Compound & Space group & Case & Method & Volume per atom [Å³/atom] & expt. \\
\hline
hcp Re & P63/mmc & +1.2% biaxial strain in the (0001) plane & PBE & 15.2 & unstrained Re (P63/mmc): volume 14.71 Å³/atom (diffraction) \\
rock-salt PbTe & Fm$\bar{3}$m, cubic & - & WC & 33.8 & volume 33.36 Å³/atom (120 K, diffraction) \\
hexagonal close-packed Zn & - & - & PET-OMAD-S (machine-learned potential) & 14.2 & volume 15.21 Å³/atom (diffraction) \\
Ta$_2$NbN$_3$ (tantalum niobium nitride) & P$\bar{6}$2m, hexagonal & - & MACE-MPA-0 (machine-learned potential) & 11.2 & - \\
ordered W$_{0.5}$Mo$_{0.5}$Si$_2$ & P4/mmm, tetragonal & - & PBEsol & 13.3 & - \\
BeZrSi (beryllium zirconium silicide) & P6$_3$/mmc, hexagonal & - & LDA & 13.9 & - \\
cubic KTaO$_3$ & - & (001) plane strained biaxially by -2% & PW91 & 12.6 & unstrained KTaO3 (Pm-3m): volume 12.69 Å³/atom (298 K, diffraction) \\
NiPtAl2 & P4/mmm & - & LDA & 12.8 & - \\
MoPt2-type VPt$_2$ & - & - & PBEsol & 14.2 & volume 14.39 Å³/atom (diffraction) \\
Ag & - & under 9 GPa & PBE & 16.5 & Ag (Fm-3m) at ambient pressure: volume 17.05 Å³/atom (293 K, diffraction) \\
half-Heusler HfPtGe & F-43m & +0.8% uniaxial strain along [001] & PET-MAD-S 1.6+D3(BJ) (machine-learned potential) & 18.9 & - \\
K2S & Fm-3m & - & r2SCAN & 33.9 & volume 33.65 Å³/atom (diffraction) \\
LiHF$_2$ & I4/mcm, tetragonal & - & PBE & 8.1 & - \\
ordered AlSb$_{0.75}$As$_{0.25}$ & P$\bar{4}$3m, cubic & - & LDA & 26.8 & - \\
BeTe & F-43m & at 6 GPa & PET-OMAD-S (machine-learned potential) & 20.3 & - \\
Pt & - & - & GFN1-xTB (tight binding) & 17.3 & volume 15.09 Å³/atom (diffraction) \\
GaAl$_2$BN$_4$ & I$\bar{4}$2m, tetragonal & (100) plane strained biaxially by +0.8% & PBEsol & 9.4 & - \\
antifluorite Li$_2$Se & - & - & PET-OMAD-S (machine-learned potential) & 17.5 & volume 18.05 Å³/atom (diffraction) \\
rock-salt LaTe & Fm-3m & -1.5% biaxial strain in the (111) plane & r2SCAN & 34.0 & unstrained LaTe (Fm-3m): volume 33.11 Å³/atom (diffraction) \\
ordered Mg$_{0.5}$Cd$_{0.5}$Se & P3m1, trigonal & - & PBEsol & 27.2 & - \\
BaAlGeH & P3m1, trigonal & uniaxial strain ε = +0.8% along [0001] & PBE & 21.8 & unstrained BaAlGeH (P3m1): volume 21.32 Å³/atom (300 K, diffraction) \\
shandite-type Ni$_3$Sn$_2$S$_2$ & R$\bar{3}$m, rhombohedral & (0001) plane strained biaxially by +1.5% & PBEsol & 16.1 & unstrained Ni3Sn2S2 (R-3m): volume 16.25 Å³/atom (diffraction) \\
half-Heusler ZrCoBi & - & - & LDA & 18.9 & - \\
L12 PdCu$_3$ & Pm$\bar{3}$m, cubic & - & r2SCAN & 12.4 & volume 12.56 Å³/atom (diffraction) \\